When Ba3O6Tm2 [#166] is calculated with HSE06 (remark: 4f levels left out), the theoretical minimum direct energy gap is 4.08 eV.
When GeO2 [Pnnm] is calculated with HSE06, the theoretical minimum direct energy gap is 4.61 eV. In experiments on GeO2 (rutile, P42/mnm), the band gap is 4.68 eV (10 K, optical absorption).
When AlCsSn2Te6 [#1] is calculated with HSEsol, the theoretical minimum direct energy gap is 1.82 eV and the crystal density is 5.13 g/cm^3.
When Cl6Fr2NaSb [#166] is calculated with HSEsol, the theoretical minimum direct energy gap is 4.21 eV, the theoretical band gap with SOC is 3.80 eV, the crystal density is 4.18 g/cm^3 and the decomposition energy (negative if stable) is 9 meV/atom.
When BaCu2F8 [I422] is calculated with HSE06, the theoretical minimum direct energy gap is 4.13 eV.
We ran HSE06 on CdCsSe3Y [#63] and found that its theoretical minimum direct energy gap is 3.11 eV. Measurements on CdCsSe3Y (Cmcm) find an optical gap of 2.54 eV (for light along the 11.1 Å axis, at an unstated temperature, by optical absorption, on a single crystal).
We ran r²SCANh on Al2Mg6O9 [#162] and found that its theoretical minimum direct energy gap is 6.77 eV, its crystal density is 3.67 g/cm^3 and its decomposition energy (negative if stable) is 76 meV/atom.
When As3CsZn4 [#123] is calculated with HSE06, the theoretical minimum direct energy gap is 0.59 eV.
We ran r2SCAN on F2MnNa2O4S [#2] and found that its theoretical minimum direct energy gap is 3.38 eV.
We ran HSE06 on LaPaSe4 [#10] and found that its theoretical minimum direct energy gap is 2.35 eV.
We ran r²SCAN+U on BaNiO2 [I212121] and found that its theoretical minimum direct energy gap is 0.65 eV.
We ran r2SCAN on CsMn4AsS3 [Amm2] and found that its theoretical minimum direct energy gap is 1.33 eV.
We ran HSE06 on Bi2CuKS4 [#36] and found that its theoretical minimum direct energy gap is 1.43 eV.
When CdNaRbSe2 [#66] is calculated with HSE06, the theoretical minimum direct energy gap is 2.34 eV.
When Na2Be2O3 [I213] is calculated with r2SCAN, the theoretical minimum direct energy gap is 3.77 eV.
We ran HSE06 on Ag2HgSiS4 [I-42m] and found that its theoretical minimum direct energy gap is 1.70 eV.
We ran HSE06 on BrHgI [#198] and found that its theoretical minimum direct energy gap is 3.12 eV. As measured, BrHgI (alloy, Cmc21) has a band gap of 2.7 eV (approximate absorption edge from UV-vis diffuse reflectance).
When K2S2 [#189] is calculated with HSE06, the theoretical minimum direct energy gap is 2.95 eV.
We ran PBE on GeO6Ta2 [#9] and found that its theoretical minimum direct energy gap is 2.52 eV.
We ran HSE06 on Si16Sb8As30Te9 [P-3] and found that its theoretical minimum direct energy gap is 0.65 eV.
We ran HSE06 on HfSnSe3 [Pnma] and found that its theoretical minimum direct energy gap is 1.36 eV and its theoretical band gap with SOC is 1.31 eV.
When AlO8RbS2 [#164] is calculated with HSE06, the theoretical minimum direct energy gap is 7.70 eV.
When F4O2V3 [#136] is calculated with r2SCAN, the theoretical minimum direct energy gap is 0.62 eV.
When CaC4O4 [I41/amd] is calculated with r2SCAN, the theoretical minimum direct energy gap is 4.35 eV.
We ran HSE06 on B2Mn3O6 [#9] and found that its theoretical minimum direct energy gap is 4.08 eV and its crystal density is 3.80 g/cm^3. Measurements on B2Mn3O6 (jimboite, Pnnm) find a density of 3.98 g/cm³.
We ran r2SCAN on LiN2Pa [#225] and found that its theoretical minimum direct energy gap is 1.98 eV.
We ran HSE06 on Hf3O13Ta2Zn2 [#1] and found that its theoretical minimum direct energy gap is 5.16 eV, its crystal density is 9.28 g/cm^3 and its decomposition energy (negative if stable) is 69 meV/atom.
We ran PBE on ScSbO4 [P21/c] and found that its theoretical minimum direct energy gap is 2.06 eV.
When RbMnCl3 [Pm-3m] is calculated with HSE06, the theoretical minimum direct energy gap is 5.63 eV.
When Ag2O6RuSb [#6] is calculated with r2SCAN, the theoretical minimum direct energy gap is 0.44 eV.
We ran HSE06 on As2BaSn2 [#164] and found that its theoretical minimum direct energy gap is 0.19 eV and its crystal density is 5.52 g/cm^3.
When chalcopyrite AgGaSe2 [I-42d] is calculated with HSE06, the theoretical minimum direct energy gap is 1.44 eV. In experiments on AgGaSe2 (I-42d), the band gap is 1.8 eV.